How well do first-principles methods describe CaSb2H2F14 (P21/c)?

Volume
- calculated, r²SCAN: 14.13 Å³/atom
- expt.: 14.18 Å³/atom (diffraction)